Calculated properties

ZrWSiN (space group R3m), at 10 GPa by r2SCAN+SOC => density of states N(E) averaged over approximately EF ± 0.2 eV 0.539 states/eV per atom, ⟨vF⟩ 3.860 10⁵ m/s
CoNi3 (space group I4/mmm), +3% uniaxial strain along [001], other dimensions held by WC => density of states N(E) averaged over approximately EF ± 0.2 eV 1.305 states/eV per atom, ⟨vF⟩ 2.590 10⁵ m/s, DOS spin polarization near EF -74.96 %, largest single-site spin moment (m_max) 1.709 μ_B [lab value: unstrained CoNi3 (Fm-3m): ordered moment 1.9 μB (for Co, neutron diffraction)]
MoWTaS6 (space group P3m1, trigonal), under biaxial strain of +1.5% in the (0001) plane by vdW-DF-cx => density of states N(E) averaged over approximately EF ± 0.2 eV 0.274 states/eV per atom
MoTaN2 (space group Pmm2, orthorhombic) by GGA-PBE => density of states N(E) averaged over approximately EF ± 0.2 eV 0.400 states/eV per atom, ⟨vF⟩ 4.298 10⁵ m/s
InAl (space group P4/mmm, tetragonal), uniaxial strain ε = +3% along [001] by GGA-PBE => density of states N(E) averaged over approximately EF ± 0.2 eV 0.462 states/eV per atom, ⟨vF⟩ 13.62 10⁵ m/s, uniaxial normal stress (compression negative) 1.289 GPa
SnGa3 (space group Cm, monoclinic) by GGA-PBE => density of states N(E) averaged over approximately EF ± 0.2 eV 0.270 states/eV per atom
TiSe (titanium(II) selenide) (space group P6_3/mmc, hexagonal), cell parameters taken from TiTe by DFT-LDA => density of states N(E) averaged over approximately EF ± 0.2 eV 0.952 states/eV per atom
PbLi3 (space group Fm-3m, cubic) by GGA-PBE => density of states N(E) averaged over approximately EF ± 0.2 eV 0.314 states/eV per atom, ⟨vF⟩ 8.695 10⁵ m/s, G_VRH 17.25 GPa, polycrystalline Young's modulus (Hill) 42.03 GPa, second-order elastic constant C11 34.02 GPa, second-order elastic constant C12 20.23 GPa
tetragonal dimolybdenum boride by SCAN => density of states N(E) averaged over approximately EF ± 0.2 eV 0.635 states/eV per atom
ZrTiC2 (space group P4/mmm, tetragonal), cell parameters taken from TiTaC2 by r²SCAN => density of states N(E) averaged over approximately EF ± 0.2 eV 0.131 states/eV per atom, G_VRH 216.9 GPa, polycrystalline Young's modulus (Hill) 536.4 GPa, second-order elastic constant C11 611.9 GPa, second-order elastic constant C12 245.7 GPa, second-order elastic constant C13 156.0 GPa
MoAlN2 (space group P-3m1, trigonal), cell parameters taken from VMoN2 by r²SCAN => density of states N(E) averaged over approximately EF ± 0.2 eV 0.269 states/eV per atom, ⟨vF⟩ 6.230 10⁵ m/s
MoVN2 (space group P-3m1, trigonal) by GGA-PBEsol => density of states N(E) averaged over approximately EF ± 0.2 eV 0.465 states/eV per atom, ⟨vF⟩ 5.011 10⁵ m/s
GeSb2S4 (space group R-3m, rhombohedral) by LAK => density of states N(E) averaged over approximately EF ± 0.2 eV 0.389 states/eV per atom
CdAg3 (space group Pnnm, orthorhombic), under biaxial strain of +1% in the (100) plane by r²SCAN => density of states N(E) averaged over approximately EF ± 0.2 eV 0.262 states/eV per atom
Co (cobalt metal) (space group Im-3m, cubic) by revPBE => density of states N(E) averaged over approximately EF ± 0.2 eV 1.470 states/eV per atom, ⟨vF⟩ 3.324 10⁵ m/s, DOS spin polarization near EF -79.65 %, largest single-site spin moment (m_max) 1.866 μ_B [lab value: Co (Im-3m): ordered moment 1.7 μB (film, for Co)]
CuCdO2 (space group P3m1, trigonal), uniaxial strain ε = +1.6% along [0001] by DFT-LDA => density of states N(E) averaged over approximately EF ± 0.2 eV 0.726 states/eV per atom, largest single-site spin moment (m_max) 0.001 μ_B
Ga2MgAs2 (space group R-3m, rhombohedral) by r²SCAN => density of states N(E) averaged over approximately EF ± 0.2 eV 0.075 states/eV per atom
TaZrC2 (space group R-3m, rhombohedral) by GGA-PBEsol => density of states N(E) averaged over approximately EF ± 0.2 eV 0.284 states/eV per atom, ⟨vF⟩ 7.256 10⁵ m/s
BiTe (bismuth monotelluride) (space group R-3m, rhombohedral) by DFT-LDA => density of states N(E) averaged over approximately EF ± 0.2 eV 0.635 states/eV per atom
NbMoSe4 (space group P-6m2, hexagonal), P = 6 GPa by LAK => density of states N(E) averaged over approximately EF ± 0.2 eV 0.417 states/eV per atom
AlNi6Pd (space group P4/mmm, tetragonal) by GGA-PBE => density of states N(E) averaged over approximately EF ± 0.2 eV 1.281 states/eV per atom, DOS spin polarization near EF -54.39 %, largest single-site spin moment (m_max) 0.435 μ_B
CoAl (cobalt monoaluminide) (space group P6_3/mmc, hexagonal), cell parameters taken from CoCu by GGA-PBE => density of states N(E) averaged over approximately EF ± 0.2 eV 1.000 states/eV per atom, ⟨vF⟩ 3.305 10⁵ m/s, DOS spin polarization near EF -9.96 %, largest single-site spin moment (m_max) 0.089 μ_B, direction-averaged Drude plasma frequency 5.758 eV, unscreened plasma energy in the basal plane 4.372 eV
V2CSi (space group R-3m), on the lattice of Nb2CSi by GGA-PBEsol => density of states N(E) averaged over approximately EF ± 0.2 eV 1.089 states/eV per atom, ⟨vF⟩ 2.762 10⁵ m/s
Au2VCS (space group P-6m2) by r²SCAN => density of states N(E) averaged over approximately EF ± 0.2 eV 0.745 states/eV per atom
Al4MoNb (space group F222, orthorhombic), P = 10 GPa by GGA-PBEsol => density of states N(E) averaged over approximately EF ± 0.2 eV 0.778 states/eV per atom
V2TiZrN4 (space group P2/m, monoclinic) by r²SCAN (remark: doubtful) => density of states N(E) averaged over approximately EF ± 0.2 eV 0.519 states/eV per atom
VMoS4 (space group P-6m2, hexagonal), under biaxial strain of +0.5% in the (0001) plane by PBE+D3(BJ) => density of states N(E) averaged over approximately EF ± 0.2 eV 0.298 states/eV per atom, DOS spin polarization near EF -41.33 %, largest single-site spin moment (m_max) 0.693 μ_B
GeTaCSn (space group Pmm2, orthorhombic) by GGA-PBE => density of states N(E) averaged over approximately EF ± 0.2 eV 0.571 states/eV per atom
B2 MoW, (001) in-plane biaxial strain of +1.5%, no out-of-plane cell relaxation by PBE+rVV10L => density of states N(E) averaged over approximately EF ± 0.2 eV 0.533 states/eV per atom, strain energy per atom 14.35 meV per atom, half-trace of the in-plane stress tensor (compression negative) 9.506 GPa
Mo2W2ScHf (space group Imm2, orthorhombic) by WC => density of states N(E) averaged over approximately EF ± 0.2 eV 0.717 states/eV per atom
NiAl (nickel monoaluminide) (space group P4/mmm, tetragonal), cell parameters taken from TiAl by GGA-PBEsol => density of states N(E) averaged over approximately EF ± 0.2 eV 0.660 states/eV per atom, ⟨vF⟩ 4.607 10⁵ m/s, largest single-site spin moment (m_max) 0.000 μ_B, direction-averaged Drude plasma frequency 5.703 eV, unscreened plasma energy in the basal plane 4.959 eV, intraband plasma energy for polarisation parallel to the c axis 6.956 eV
CdSnSb2 (space group R3m) by GGA-PBE => density of states N(E) averaged over approximately EF ± 0.2 eV 0.243 states/eV per atom, ⟨vF⟩ 4.286 10⁵ m/s, G_VRH 12.51 GPa, polycrystalline Young's modulus (Hill) 33.51 GPa, second-order elastic constant C11 56.40 GPa, second-order elastic constant C12 33.38 GPa